DFT results

Compound & Space group & Case & Theory & Remark & Calculated minimum direct energy gap [eV] & observed \\
\hline
Zr3TiO8 & P-43m & - & mBJ & - & 4.397 & - \\
PbZrBa$_2$O$_6$ & #123 & - & DFT-PBEsol & - & 0.881 & - \\
InSc$_2$YN$_4$ & #10 & - & RPBE & - & 0.834 & - \\
MoWO6 & P4/mmm & - & HSE06@PBE & - & 1.793 & - \\
Al$_2$Ga$_4$P$_3$Sb$_3$ & #115 & - & DFT (LDA) & - & 0.311 & - \\
ordered In$_{0.5}$Ga$_{1.5}$O$_3$ & #146 & uniaxial strain ε = -2.25% along [0001] & DFT-PBEsol & - & 2.340 & In0.5Ga1.5O3 (alloy, monoclinic beta-Ga2O3 type (dominant), C2/m): band gap = 4.55 eV (film) \\
ordered In₀.₅Ga₀.₂₅Al₀.₂₅N & Pm & - & DFT-PBEsol & - & 0.888 & - \\
rock-salt MgSe & - & - & GW (G0W0 from PBE) & - & 3.912 & MgSe (zinc blende, F-43m): band gap = 4.05 eV (300 K) \\
ZrO$_2$ & #137 & under biaxial strain of +3% in the (001) plane, other dimensions fixed & GW (G0W0 from PBEsol) & - & 5.153 & ZrO2 (tetragonal, P42/nmc): smallest direct gap = 5.87 eV (film, nanostructure, 5 nm layers in Al2O3 nanolaminate, Al2O3 absorption subtracted, optical transmission and reflection) \\
Ga$_2$In$_2$Se$_3$Te & #156 & under biaxial strain of +1.5% in the (0001) plane, other dimensions fixed & DFT (LDA) & doubtful: the gap is so narrow that the bands may be crossed or inverted & 0.061 & - \\
BAlAsSb & #160 & - & AM05 & - & 1.082 & - \\
Pt$_2$TiS$_2$Se$_4$ & - & nanosheet, +2% uniaxial strain along the shortest lattice vector & hybrid DFT (HSE06) & - & 1.627 & - \\